Calculated properties

PBE+D3(BJ) gives In<sub>4</sub>Ga<sub>4</sub>S<sub>3</sub>Se<sub>5</sub> [Pm, No. 6] a lattice constant a of 6.649 Å, a lattice constant b of 3.833 Å, a lattice constant c of 16.23 Å, a density of 4.934 g/cm³, a mean distance to the nearest neighbour of 2.483 Å and a β of the conventional cell of 90.32 °. PBE+D3(BJ) predicts that N<sub>S</sub> (next to 3 Nb) in NbMoS<sub>4</sub> [P-6m2, No. 187] (under +3% of biaxial strain in the (0001) plane, 6.25% N) has a lattice constant a of 3.323 Å, a lattice constant c of 11.85 Å, a mean distance from the doped site to its 3 nearest neighbours of 2.031 Å and a change in volume per atom of -0.349 %. PBEsol predicts that ScGe2NbO8 [I-4] has a lattice constant a of 4.793 Å, a lattice constant c of 10.41 Å, a density of 5.710 g/cm³, a mean distance to the nearest neighbour of 1.830 Å and a mean distance from Nb to its 8 nearest neighbours of 2.111 Å. PBE gives InAuSb<sub>2</sub> [R3m, No. 160] a lattice constant a of 4.523 Å and a lattice constant c of 22.40 Å. r²SCAN gives P<sub>Ge</sub> in GeSi<sub>3</sub> [Pmma, No. 51] (25% P) a lattice constant a of 3.864 Å, a lattice constant b of 3.860 Å, a lattice constant c of 10.84 Å, a mean distance from the doped site to its 4 nearest neighbours of 2.330 Å and a change in volume per atom of -2.293 %. PBE predicts that B<sub>2</sub>NP [Cm, No. 8] has a lattice constant a of 10.10 Å, a lattice constant b of 5.809 Å and a lattice constant c of 5.926 Å. PBEsol gives Hg<sub>Al</sub> (site 4 of 6) in GaAl<sub>6</sub>N<sub>7</sub> [R3m, No. 160] (16.7% Hg) a lattice constant a of 3.132 Å, a lattice constant c of 55.98 Å, a mean distance from the doped site to its 4 nearest neighbours of 2.249 Å and a change in volume per atom of 6.740 %. rVV10 gives HfTiGe<sub>2</sub>Te<sub>8</sub> [Cm, No. 8] a lattice constant a of 16.18 Å, a lattice constant b of 4.018 Å, a lattice constant c of 11.10 Å, a density of 6.411 g/cm³, a mean distance to the nearest neighbour of 2.772 Å and a β of the conventional cell of 90.43 °. PBEsol predicts that Ag<sub>Zn</sub> in HgZnSeTe [R3m, No. 160] (1 in 7) has a lattice constant a of 4.313 Å, a lattice constant c of 21.16 Å, a mean distance from the doped site to its 4 nearest neighbours of 2.664 Å and a change in volume per atom of 0.471 %. PBEsol predicts that Ga<sub>4</sub>Al<sub>2</sub>As<sub>5</sub>Sb [Pm, No. 6] has a lattice constant a of 7.034 Å, a lattice constant b of 4.062 Å and a lattice constant c of 9.955 Å. r²SCAN predicts that As<sub>Se</sub> (site 8 of 8) in Cd<sub>5</sub>Hg<sub>2</sub>ZnSe<sub>8</sub> [P1, No. 1] (1 in 16) has a lattice constant a of 4.252 Å, a lattice constant b of 8.245 Å, a lattice constant c of 13.50 Å, a mean distance from the doped site to its 4 nearest neighbours of 2.583 Å and a change in volume per atom of -0.271 %. PBE predicts that Au substituting for Cd in CdZnS2 [P-4m2] (under -1.5% of biaxial strain in the (001) plane, 1 in 8) has a lattice constant a of 3.939 Å, a lattice constant c of 5.833 Å, a mean distance from the doped site to its 4 nearest neighbours of 2.490 Å and a change in volume per atom of -0.359 %. PBE gives Ga<sub>Si</sub> (site 5 of 5) in SiSn [R3m, No. 160] (6.67% Ga) a lattice constant a of 4.244 Å, a lattice constant c of 53.59 Å, a mean distance from the doped site to its 4 nearest neighbours of 2.614 Å and a change in volume per atom of 0.429 %. PBEsol predicts that CoPtSi<sub>4</sub> [P4/mmm, No. 123] has a lattice constant a of 3.815 Å and a lattice constant c of 5.798 Å. PBEsol gives TiWO<sub>5</sub> [Pmc2<sub>1</sub>, No. 26] a lattice constant a of 3.449 Å, a lattice constant b of 5.442 Å and a lattice constant c of 11.94 Å. PBEsol predicts that Ti<sub>2</sub>Mo<sub>2</sub>C<sub>3</sub> [R3m, No. 160] has a lattice constant a of 3.017 Å and a lattice constant c of 29.69 Å. PBEsol gives Sn2Ge3Si3 [P1] a lattice constant a of 4.102 Å, a lattice constant b of 7.110 Å and a lattice constant c of 13.57 Å. PBEsol predicts that Sc<sub>2</sub>InGaO<sub>6</sub> [P-3m1, No. 164] has a lattice constant a of 3.368 Å and a lattice constant c of 12.40 Å. As measured, NaBr (Fm-3m) has a = 5.96 Å (rock-salt (B1), 298 K) and a density of 3.202 g/cm³ (rock salt, 300 K, X-ray density). PBE gives NaCl-type sodium bromide a lattice constant a of 6.021 Å, a density of 3.131 g/cm³, a mean distance to the nearest neighbour of 3.011 Å and a mean distance from Br to its 6 nearest neighbours of 3.011 Å. PBE gives Cu substituting for Ni (site 1 of 2) in CoNi3Si8 [Pmmm] (1 in 6) a lattice constant a of 3.852 Å, a lattice constant b of 5.432 Å, a lattice constant c of 7.686 Å, a mean distance from the doped site to its 8 nearest neighbours of 2.405 Å and a change in volume per atom of 1.732 %. r²SCAN predicts that As<sub>Ge</sub> (site 2 of 3) in W<sub>4</sub>Ge<sub>3</sub>Si<sub>5</sub> [Amm2, No. 38] (1 in 6) has a lattice constant a of 3.256 Å, a lattice constant b of 6.514 Å, a lattice constant c of 15.91 Å, a mean distance from the doped site to its 10 nearest neighbours of 2.694 Å and a change in volume per atom of 0.226 %. Measurements on MgAlPO5 (P21/c) find a = 7.111, b = 10.362, c = 5.455 Å (single crystal, single-crystal diffraction, on the paper's own axes). Measurements on MgAlPO5 (α, monoclinic) find a density of 2.708 g/cm³ (298 K, calculated from X-ray cell). PBEsol predicts that MgAlPO<sub>5</sub> [P2<sub>1</sub>/c, No. 14] has a lattice constant a of 7.121 Å, a lattice constant b of 10.37 Å, a lattice constant c of 5.473 Å, a density of 2.695 g/cm³, a mean distance to the nearest neighbour of 1.651 Å and a β of the conventional cell of 98.45 °. r²SCAN gives In<sub>3</sub>Ga<sub>2</sub>P<sub>3</sub>As<sub>2</sub> [Cm, No. 8] a lattice constant a of 7.110 Å, a lattice constant b of 4.105 Å and a lattice constant c of 16.99 Å. PBE gives Cr substituting for Mn (site 2 of 2) in MnZnSe2 [R3m] (25% Cr) a lattice constant a of 4.095 Å, a lattice constant c of 40.50 Å, a mean distance from the doped site to its 4 nearest neighbours of 2.532 Å and a change in volume per atom of -0.853 %.